When tetragonal scheelite VBiO4 is calculated with rVV10, the formation energy per atom is -2.16 eV/atom.

In experiments on Ag8GeS6 (Pna21), the volume is 19.99 Å³/atom (diffraction). We ran BEEF-vdW on Ag8GeS6 in Pna2_1 (remark: it relaxed far from the starting structure) and found that its average volume per atom is 21.6 A^3/atom.

In the lab, Zn3As2 (P42/nmc) shows a formation enthalpy of -136 kJ/mol. When Zn3As2 in P42/nmc is calculated with vdW-DF-cx, the formation energy per atom is -0.10 eV/atom.

Experiment gives AlRu (Pm-3m) a bulk modulus of 208 GPa. When CsCl-type AlRu is calculated with r²SCANh, the bulk modulus B is 230 GPa.

When CrO2 (P42/mnm) is measured, a = 4.421 Å (rutile). We ran optB88-vdW on rutile CrO2 in P4_2/mnm and found that its lattice parameter along the a axis is 4.429 angstrom and its unit-cell edge length c is 2.920 angstrom.

As measured, TiBaO3 (P4mm) has a formation enthalpy of -1659.8 kJ/mol (298 K). We ran vdW-DF2 on tetragonal TiBaO3 and found that its formation energy per atom is -3.44 eV/atom.

As measured, Cu4O3 (I41/amd) has an ordered moment of 0.46 μB (for Cu, on Cu²⁺, the only magnetic site, by neutron diffraction, on a natural single crystal). We ran vdW-DF-cx on Cu4O3 in I4_1/amd and found that its m_spin(Cu) is 0.39 Bohr magnetons.

Measurements on ZnF2 (P42/mnm) find a = 4.7, c = 3.13 Å (rutile). When rutile ZnF2 in P42/mnm is calculated with LDA, the lattice parameter along the a axis is 4.630 angstrom and the unit-cell edge length c is 3.088 angstrom.

Experiment gives MnKF3 (Pm-3m) a = 4.189 Å (cubic perovskite, 298 K). We ran RPBE on cubic MnKF3 and found that its lattice parameter along the a axis is 4.336 angstrom.

Experiment gives Mg2SiO4 (Pnma) an optical gap of 7.5 eV (forsterite, single crystal, onset of absorption, possibly excitonic, band gap may be higher, optical transmission). When α-Mg2SiO4 (on the r2SCAN structure) is calculated with HSE, the theoretical E_g is 6.69 eV.

When Na2Te in Fm-3m is calculated with GGA-PBE, the theoretical lowest direct bandgap is 2.03 eV.

We ran MS2 on chalcopyrite FeAgSe2 and found that its formation energy per atom is -0.11 eV/atom.

In experiments on BaO (Fm-3m), the highest zone-centre phonon is 146 cm⁻¹ (infrared TO mode). We ran PET-MAD, harmonic, on a structure that the potential relaxed and DFT didn't on rock-salt BaO (remark: without LO-TO splitting) and found that its highest Γ-point phonon frequency is 121 1/cm.

As measured, SrF2 (Fm-3m) has a C44 of 31.28 GPa (fluorite, single crystal, 300 K, ultrasonic). We ran r²SCAN+rVV10 on cubic SrF2 and found that its C33 is 131 GPa, its C44 is 33.8 GPa and its C66 is 33.8 GPa.

When brownmillerite-type Fe2Ca2O5 is calculated with GGA-PBE (remark: in its own antiferromagnetic order), the net magnetic moment μ is 0.00 μ_B/atom.

As measured, BAs (F-43m) has a highest zone-centre phonon of 698 cm⁻¹ (zinc blende, single crystal, 294 K, Raman spectroscopy). We ran LDA on cubic BAs in F-43m (remark: without LO-TO splitting) and found that its highest Γ-point phonon frequency is 701 1/cm.

When tetragonal BiOBr is calculated with BLYP (remark: it relaxed far from the starting structure; the highest of several in any direction), the wavenumber of the LO mode at the zone centre is 475 1/cm.

We ran PBE0 on MnHoO3 in P6_3cm and found that its formation energy per atom is -2.91 eV/atom.

When MgS (Fm-3m) is measured, a = 5.2 Å (298 K, X-ray powder diffraction). We ran B3LYP on rock-salt MgS in Fm-3m and found that its lattice parameter along the a axis is 5.246 angstrom.

When inverse spinel Fe2NiO4 in Imma is calculated with LAK, the average volume per atom is 10.6 A^3/atom.

We ran r²SCAN0 on Al2Gd in Fd-3m and found that its formation energy per atom is -0.58 eV/atom.

We ran optB88-vdW on NaAl11O17 in P63/mmc and found that its formation energy per atom is -3.25 eV/atom.

We ran HSE06 with spin-orbit coupling on Ca10Ge16B6O51 in Pba2 (on the r2SCAN structure) and found that its theoretical E_g is 4.95 eV.

As measured, CdCeCsSe3 (Cmcm) has a volume of 32.91 Å³/atom (153 K, diffraction). When CdCeCsSe3 in Cmcm is calculated with rVV10, the average volume per atom is 33.5 A^3/atom.

When Mn3Al2Si3O12 (Ia-3d) is measured, a = 11.62 Å (spessartine). When Mn3Al2Si3O12 in Ia-3d is calculated with vdW-DF2, the lattice parameter along the a axis is 11.868 angstrom.

When bertrandite Be4Si2O9H2 is calculated with PBE0, the formation energy per atom is -2.58 eV/atom.

When WK2O4 (C2/m) is measured, the formation enthalpy is -1581 kJ/mol, or -2.341 eV/atom. When WK2O4 in C2/m (on the r2SCAN structure) is calculated with RPA, the formation energy per atom is -2.32 eV/atom.

When Na3WO4Cl in P4/nmm is calculated with r²SCAN0, the theoretical E_g is 7.44 eV.

As measured, Si (Fd-3m) has a refractive index of 3.5 (mid-infrared). We ran r²SCAN on diamond cubic Si in Fd-3m (remark: of the electrons alone, at long wavelengths) and found that its refractive index (RI) is 3.42 and its birefringence δ is 0.000.

When V4Ag11KO16 in Pbca is calculated with revPBE, the lattice parameter along the a axis is 10.502 angstrom, the lattice constant b is 18.124 angstrom and the unit-cell edge length c is 10.919 angstrom.

In experiments on GaLiSe2 (Pna21), a = 6.832, b = 8.237, c = 6.535 Å (diffraction, on the paper's own axes). When β-NaFeO2-type GaLiSe2 is calculated with B3LYP, the lattice parameter along the a axis is 6.992 angstrom, the lattice constant b is 8.361 angstrom and the unit-cell edge length c is 6.695 angstrom.

We ran optB88-vdW on haydeeite (Cu3MgO6H6Cl2) and found that its theoretical E_g is 0.40 eV.